Relaxed structures from a DFT study of interstitial Ag in InSe (R3m)

They can include metastable forms and reference structures, such as a clean host or a free molecule. Learned potentials proposed many of the starting structures, and made any amorphous part.

A periodic cell (1 Ag, 24 In and 24 Se atoms, charge -1), relaxed in HSE06:
49
Lattice="-8.0384 2.3205 -8.4174 -2.0096 -8.1217 -8.4174 -10.048 1.1602 8.4174" pbc="T T T"
In -10.025 -5.629 -13.977
Se -9.999 -3.37 -12.69
Se -8.044 -2.355 -9.762
Se -10.009 -5.825 -9.71
Se -5.957 -5.821 -9.688
Se -12.013 -2.357 -9.702
In -12.028 -4.671 -8.455
In -7.986 -4.65 -8.47
In -16.04 -4.695 -8.441
In -14.002 -1.194 -8.45
In -9.973 -1.171 -8.37
In -7.969 2.213 -8.333
Ag -4.822 -1.747 -6.365
In -7.278 -0.464 -6.343
In -16.118 -4.729 -5.657
In -12.048 -4.687 -5.676
In -8.011 -4.572 -5.689
In -14.087 -1.184 -5.67
In -3.958 -4.606 -5.612
In -10.211 -1.263 -5.596
Se -14.048 -5.839 -4.415
Se -9.999 -5.804 -4.441
Se -6.01 -5.782 -4.436
Se -16.067 -2.373 -4.422
Se -8.073 -2.301 -4.435
Se -14.024 1.142 -4.408
Se -10.037 1.147 -4.437
Se -6.061 1.137 -4.414
Se -12.188 -2.419 -4.338
Se -3.782 -2.424 -4.172
Se -13.825 -1.322 -1.529
Se -16.027 2.343 -1.359
Se -11.997 -4.727 -1.264
Se -7.987 -4.676 -1.259
Se -9.98 -1.205 -1.262
Se -5.967 -1.198 -1.303
Se -12.022 2.247 -1.264
Se -1.951 -1.182 -1.224
In -15.877 -0.101 -0.357
In -13.968 -3.505 -0.024
In -10.02 -3.537 -0.023
In -12.034 -0.087 -0.007
In -7.968 -0.03 -0.049
In -3.983 -0.022 -0.022
In -7.955 0.008 2.724
In -10.02 -3.495 2.764
In -11.987 -0.066 2.824
In -3.992 0.008 2.754
Se -9.91 -1.174 4.007

The host's own cell (2 In and 2 Se atoms), relaxed in DD-RSH-CAM with the lattice held:
4
Lattice="-4.0192 0 0 2.0096 -3.4807 0 -2.0096 1.1602 8.4174" pbc="T T T"
In -4.019 0 2.769
Se -2.01 -1.16 4.022
Se -4.019 0 7.134
In 0 -2.32 8.387

A periodic cell (1 Ag, 24 In and 24 Se atoms, charge +1), relaxed in DD-RSH-CAM:
49
Lattice="-8.0384 2.3205 -8.4174 -2.0096 -8.1217 -8.4174 -10.048 1.1602 8.4174" pbc="T T T"
In -10.044 -5.807 -14.07
Se -10.076 -3.48 -12.824
Se -10.09 -5.828 -9.756
Se -6.035 -5.844 -9.784
Se -8.08 -2.313 -9.776
Se -12.101 -2.309 -9.565
In -8.054 -4.659 -8.572
In -16.075 -4.693 -8.422
In -12.065 -4.698 -8.417
In -10.016 -1.126 -8.446
In -14.057 -1.173 -8.139
In -8.076 -4.679 -5.792
In -3.971 -4.672 -5.801
In -6.016 -1.108 -5.807
In -16.076 -4.659 -5.618
In -12.04 -4.651 -5.615
In -10.099 -1.126 -5.645
In -12.045 2.278 -5.631
In -14.073 -1.171 -5.375
Se -6.014 -5.754 -4.514
Se -7.994 -2.34 -4.549
Se -4.034 -2.34 -4.544
Se -14.052 -5.812 -4.369
Se -10.002 -5.786 -4.384
Se -6.036 1.118 -4.402
Se -10.03 1.161 -4.356
Se -16.143 -2.364 -4.309
Se -11.993 -2.358 -4.3
Se -14.059 1.222 -4.305
Ag -6.039 -3.437 -2.858
Se -14.051 -1.157 -1.373
Se -12.015 -4.663 -1.34
Se -10.038 -1.171 -1.305
Se -1.999 -1.152 -1.306
Se -12.06 2.325 -1.302
Se -16.067 2.362 -1.346
Se -7.984 -4.614 -1.136
Se -6.022 -1.215 -1.121
In -14.06 -3.498 -0.166
In -16.083 0.01 -0.171
In -12.062 -0.009 -0.075
In -10.087 -3.459 -0.006
In -8.086 0.016 -0.003
In -3.964 0.021 -0.012
In -11.994 0.033 2.733
In -10.059 -3.474 2.795
In -8.035 0.009 2.8
Se -10.046 -1.152 4.049
In -10.031 1.161 8.375

A periodic cell (1 Ag, 24 In and 24 Se atoms, net moment 1 μB), relaxed in DD-RSH-CAM:
49
Lattice="-8.0384 2.3205 -8.4174 -2.0096 -8.1217 -8.4174 -10.048 1.1602 8.4174" pbc="T T T"
In -10.071 -5.824 -14.069
Se -10.091 -3.493 -12.823
Se -10.086 -5.833 -9.753
Se -6.036 -5.847 -9.773
Se -8.099 -2.305 -9.759
Se -12.094 -2.335 -9.603
In -8.055 -4.658 -8.564
In -10.063 -1.077 -8.46
In -16.079 -4.685 -8.402
In -12.051 -4.694 -8.415
In -14.022 -1.166 -8.177
In -8.06 -4.673 -5.78
In -3.993 -4.669 -5.779
In -6.037 -1.128 -5.785
In -10.075 -1.112 -5.67
In -16.077 -4.672 -5.6
In -12.035 -4.648 -5.614
In -12.019 2.305 -5.643
In -14.074 -1.177 -5.415
Se -4.015 -2.32 -4.552
Se -6.022 -5.727 -4.473
Se -8.004 -2.357 -4.518
Se -14.038 -5.807 -4.356
Se -9.994 -5.788 -4.386
Se -6.054 1.113 -4.4
Se -16.148 -2.367 -4.309
Se -11.995 -2.342 -4.328
Se -14.05 1.208 -4.341
Se -10.041 1.152 -4.347
Ag -6.035 -3.43 -2.875
Se -1.985 -1.12 -1.371
Se -12.016 -4.655 -1.317
Se -14.049 -1.155 -1.349
Se -10.028 -1.184 -1.311
Se -12.063 2.329 -1.285
Se -16.065 2.35 -1.325
Se -6.032 -1.221 -1.175
Se -7.983 -4.621 -1.133
In -16.096 0 -0.15
In -14.07 -3.501 -0.146
In -12.035 -0.008 -0.071
In -10.07 -3.465 0.01
In -8.067 0.008 -0.009
In -3.972 -0.019 -0.021
In -11.984 0.043 2.729
In -10.07 -3.471 2.812
In -8.039 0.005 2.793
Se -10.043 -1.146 4.065
In -10.046 1.153 8.372

A periodic cell (1 Ag, 24 In and 24 Se atoms, charge -1), relaxed in DD-RSH-CAM:
49
Lattice="-8.0384 2.3205 -8.4174 -2.0096 -8.1217 -8.4174 -10.048 1.1602 8.4174" pbc="T T T"
In -10.026 -5.627 -13.969
Se -9.995 -3.373 -12.675
Se -8.049 -2.356 -9.774
Se -10.01 -5.825 -9.72
Se -5.957 -5.821 -9.697
Se -12.012 -2.358 -9.712
In -16.04 -4.694 -8.451
In -12.028 -4.671 -8.464
In -7.987 -4.65 -8.48
In -14.001 -1.193 -8.459
In -9.975 -1.171 -8.378
In -7.97 2.215 -8.341
Ag -4.82 -1.747 -6.369
In -7.28 -0.463 -6.341
In -12.048 -4.686 -5.667
In -8.01 -4.573 -5.681
In -14.086 -1.185 -5.662
In -16.117 -4.729 -5.649
In -3.953 -4.609 -5.597
In -10.216 -1.264 -5.588
In -18.059 -1.174 -5.644
Se -14.047 -5.839 -4.404
Se -9.998 -5.803 -4.432
Se -6.01 -5.783 -4.425
Se -16.068 -2.374 -4.413
Se -8.069 -2.296 -4.431
Se -14.023 1.141 -4.398
Se -10.036 1.146 -4.429
Se -6.062 1.129 -4.412
Se -12.19 -2.42 -4.325
Se -3.78 -2.426 -4.162
Se -13.83 -1.32 -1.531
Se -16.028 2.349 -1.371
Se -11.998 -4.727 -1.273
Se -7.986 -4.675 -1.269
Se -9.98 -1.205 -1.271
Se -5.968 -1.198 -1.314
Se -12.021 2.247 -1.273
Se -1.951 -1.181 -1.233
In -15.885 -0.096 -0.369
In -7.968 -0.03 -0.058
In -13.969 -3.506 -0.03
In -10.02 -3.538 -0.032
In -12.033 -0.085 -0.014
In -3.983 -0.023 -0.03
In -7.953 0.009 2.733
In -11.982 -0.069 2.839
In -3.992 0.008 2.763
Se -9.903 -1.176 4.02
